According to DFT-PBEsol, the W-Mo compound W2Mo (No. 69) (+1.5% uniaxial strain along [010], other dimensions held) has a computed Eg of 0.00 eV.
When unstrained SiC (4H polytype, P63mc) is measured, the band gap is 3.26 eV. According to DFT-PBEsol, 27R-SiC (+0.5% biaxial strain in the (0001) plane) has a computed Eg of 1.91 eV.
According to DFT-PBEsol, SnSiC2 (P3m1) has a reciprocal of the direction-averaged inverse hole effective mass of 0.466 m0, a Hill-averaged shear modulus GH of 116.2 GPa, a Young's modulus (Voigt–Reuss–Hill average) of 283.7 GPa, an elastic tensor component C11 of 333.9 GPa and an elastic tensor component C12 of 95.12 GPa.
At the DFT-PBE level, MgPbGe2N4 (No. 8) shows a lattice constant a of 9.289 Å, a unit-cell edge length b of 5.672 Å, a lattice parameter c of 5.262 Å, a mass per unit volume of 6.253 g/cm3, a mean NN distance of 1.944 Å and a β angle of the conventional unit cell of 124.0 °.
At the PET-OMAD-S+D3(BJ) (machine-learned potential) level, In5GaP2As4 (Cm) shows a lowest ω_opt(Γ) (< 0 if imaginary) of 35.76 cm^-1.
According to DFT-PBE, Y2LuScO6 (yttrium lutetium scandium oxide) (No. 156) (-0.75% biaxial strain in the (0001) plane) has a lattice constant a of 3.557 Å, a lattice parameter c of 11.67 Å, a mass per unit volume of 6.409 g/cm3, a mean NN distance of 2.212 Å, a minimum distance from Y to its nearest neighbors of 2.145 Å and a distance from yttrium to the furthest atom in its first coordination sphere of 2.583 Å.
At the DFT-PBE level, Cu2MnGaSe4 (copper manganese gallium selenide) (No. 82) (-1.6% biaxial strain in the (001) plane) shows a cell volume per atom of 22.3 Å³ per atom.
At the HSE06@PBE level, Na2Mg2CS (No. 99) shows a computed Eg of 1.37 eV.
According to DFT-PBEsol, Ga3AlP2N2 (P3m1) has a cell volume per atom of 15.5 Å³ per atom.
At the DFT-PBE level, TiMo (Cmmm) (at 8 GPa) shows a density of states at the Fermi level of 1.126 states/eV per atom and a mean Fermi speed of 4.633 10⁵ m/s.
According to DFT-PBEsol, NbCu (Pm-3m) has a cell volume per atom of 14.7 Å³ per atom.
At the DFT (LDA) level, Al2PAs (No. 216) shows an average electron effective mass of 0.31 m0.